{"compound": "cubic lanthanum titanium trioxide", "space_group": "No. 221", "system": "biaxially strained by +2.4% in the (001) plane", "method": "DFT (PBEsol)", "electronic DOS in a window of about ±0.2 eV centered on the Fermi energy [states/eV per atom]": 0.399, "⟨σ∥⟩ (tension positive) [GPa]": 7.935}
{"compound": "InGaO3", "space_group": "No. 148", "experiment": "InGaO3 (P63/mmc): volume = 11.42 Å³/atom (diffraction)", "method": "PBEsol+D3(BJ)", "mean atomic volume [Å3/atom]": 11.1}
{"compound": "Pt4AlTlP3I3", "space_group": "No. 156", "system": "under uniaxial strain of -4.5% in the [0001] direction", "method": "DFT (PBE)", "remark": "doubtful: it relaxed to a cell whose proportions differ from the given one's by over 8%", "mean atomic volume [Å3/atom]": 23.3}
{"compound": "In2GaAlN4", "space_group": "Aem2", "method": "GFN1-xTB (tight binding)", "mean atomic volume [Å3/atom]": 14.7}
{"compound": "GeSiO4", "space_group": "Cmmm", "system": "+3% uniaxial strain along [100]", "method": "DFT (PBEsol)", "hole effective mass mh* harmonically averaged over directions [mₑ]": 1.325, "strain energy [meV atom⁻¹]": 10.63, "uniaxial stress σ (positive in tension) [GPa]": 12.89}
{"compound": "ScInAlN3", "space_group": "No. 156", "method": "DFT (PBE)", "hole effective mass mh* harmonically averaged over directions [mₑ]": 0.693, "Hill-averaged shear modulus GH [GPa]": 115.1, "Hill-averaged Young's modulus [GPa]": 289.0, "elastic constant C11 [GPa]": 376.1, "elastic constant C12 [GPa]": 128.1}
{"compound": "Ag3Pd3GaSb", "space_group": "R3m", "method": "DFT (PBE)", "ρ [g/cm³]": 9.998, "average nearest-neighbor distance ⟨dNN⟩ [Å]": 2.730, "a-axis length [Å]": 4.606, "unit-cell parameter c [Å]": 22.63, "average distance from the Pd site to its first coordination shell [Å]": 2.967}
{"compound": "cadmium telluride (CdTe)", "experiment": "shear modulus = 14.2 GPa, Young's modulus = 37 GPa (zincblende), C11 = 53.51 GPa (zincblende, 298 K), C12 = 37.4 GPa (single crystal, 300 K), C44 = 20.18 GPa (zinc blende, 298 K)", "method": "DFT (PBEsol)", "Hill-averaged shear modulus GH [GPa]": 14.15, "Hill-averaged Young's modulus [GPa]": 38.09, "elastic constant C11 [GPa]": 52.74, "elastic constant C12 [GPa]": 35.66, "elastic constant C44 [GPa]": 19.84}
{"compound": "MnPtNi6", "space_group": "No. 123", "method": "DFT (PBEsol)", "mean atomic volume [Å3/atom]": 11.2}
{"compound": "Sn5GeSi4", "space_group": "No. 44", "system": "-3% (001) biaxial strain, out-of-plane dimension fixed", "method": "DFT-LDA", "remark": "doubtful", "strain energy [meV atom⁻¹]": 23.88}
{"compound": "Hg4SSe3", "space_group": "No. 156", "system": "biaxially strained by +1.2% in the (0001) plane", "method": "DFT (PBEsol)", "mean atomic volume [Å3/atom]": 28.5}
{"compound": "rock-salt VH", "space_group": "Fm-3m", "method": "AM05", "E_form [eV/atom]": -0.27}